Simulation summary

When intermetallic CoSn2(101) surface (I4/mcm, #140) (6.1 Å thick film) is calculated with DFT-PBEsol, the mean distance to the nearest neighbour is 2.572 Å, the distance between the film's outermost nuclei is 4.707 Å and the shortest distance between two atoms is 2.526 Å.

When wurtzite CdS(11-20) surface (P63mc, #186) (4.1 Å thick film) is calculated with DFT-PBE, the ionization potential is 6.14 eV. When CdS (P63mc) is measured, the ionisation energy is 7.26 eV (photoemission).

We ran PBEsol+D3 on 4H-SnS2 (P63mc, #186) and found that its calculated smallest direct gap is 1.203 eV. In experiments on SnS2 (P-3m1), the smallest direct gap is 2.88 eV (optical measurement).

When Pt4TeSSe6 (Pm, #6) is calculated with PBE+D3(BJ), the mean distance from S to its 3 nearest neighbours is 2.443 Å and the mean distance from Te to its 3 nearest neighbours is 2.635 Å.